Calculations on YTe in P-6m2 with DFT (PBEsol) yield a volume of 28 Å³/atom. As measured, YTe (Fm-3m) has a volume of 28.30 Å³/atom (diffraction).

Calculations on Mg3Pd4Ga2 in P-3m1 (-2.4% biaxial strain in the (0001) plane) with r²SCAN+SOC yield a volume of 15 Å³/atom.

With optPBE-vdW, we obtain for Nb<sub>5</sub>CuAl<sub>4</sub> in P4/mmm (-0.8% biaxial strain in the (110) plane) a volume of 17 Å³/atom.

With DFT (PBEsol), we obtain for 15R-SiC (+0.8% uniaxial strain along [1-100]) a volume of 10 Å³/atom. Experimentally, unstrained SiC (P3m1) has a volume of 10.34 Å³/atom (diffraction).

Calculations on MgTl2CdF6 in P4/mmm (at 3 GPa) with SevenNet-0 (machine-learned potential) yield a volume of 16 Å³/atom.

Calculations on CsTmO2 in R-3m with DFT (PBEsol) yield a volume of 18 Å³/atom.

With DFT (PBEsol), we obtain for Au<sub>5</sub>Si in C2/m a volume of 17 Å³/atom.

Calculations on Fe2CoPt2Ni3 in Pmmm with MACE-MPA-0 (machine-learned potential) yield a volume of 13 Å³/atom.

Calculations on V<sub>3</sub>B<sub>4</sub> in Immm with DFT (r2SCAN) yield a volume of 8 Å³/atom. As measured, V3B4 (Immm) has a volume of 8.52 Å³/atom (diffraction).

With revTPSS, we obtain for Ta2RuSi2 in P4/mbm a volume of 15 Å³/atom.

With r²SCAN+D3(BJ), we obtain for NbSn2Se3S3 in R3 a volume of 24 Å³/atom.

With r²SCAN+D3(BJ), we obtain for HfOCl2 in R3m (at 0.5 GPa) a volume of 18 Å³/atom.

With rigid-ion Morse (force field), we obtain for Ca<sub>2</sub>ZrO<sub>4</sub> in I4/mmm a volume of 15 Å³/atom.

Calculations on CdGa<sub>4</sub>Sb<sub>4</sub>Se in R3m with DFT (PBEsol) yield a volume of 29 Å³/atom.

With PET-OMAD-S+D3(BJ) (machine-learned potential), we obtain for MgHgZn2Te4 in C2 a volume of 30 Å³/atom.

Calculations on CsAgO<sub>2</sub> in Pmmm with DFT (r2SCAN) yield a volume of 20 Å³/atom.

With DFT (PBEsol), we obtain for ordered Sc<sub>3</sub>Hf<sub>0.5</sub>Zr<sub>0.5</sub> in Pmm2 a volume of 23 Å³/atom.

Calculations on NiW<sub>8</sub> in I4/mmm with EAM (force field) yield a volume of 16 Å³/atom.

With EAM (force field), we obtain for Fe<sub>2</sub>CoPd<sub>3</sub>Ni<sub>2</sub> in R3m (at 6 GPa) a volume of 12 Å³/atom.

With MACE-MPA-0 (machine-learned potential), we obtain for SrCd<sub>2</sub>P<sub>2</sub> in P-3m1 a volume of 24 Å³/atom.

Calculations on Sc2Sb2S3Te3 in P2/m with rev-vdW-DF2 yield a volume of 27 Å³/atom.

With PET-OMAD-S (machine-learned potential), we obtain for K<sub>4</sub>Au<sub>2</sub>PBi in Amm2 a volume of 31 Å³/atom.

Calculations on LiZn2GaS4 in I-42m with MACE-MPA-0+D3(BJ) (machine-learned potential) yield a volume of 20 Å³/atom.

Calculations on ZrIr<sub>7</sub> in Fm-3m with DFT (PBEsol) yield a volume of 15 Å³/atom.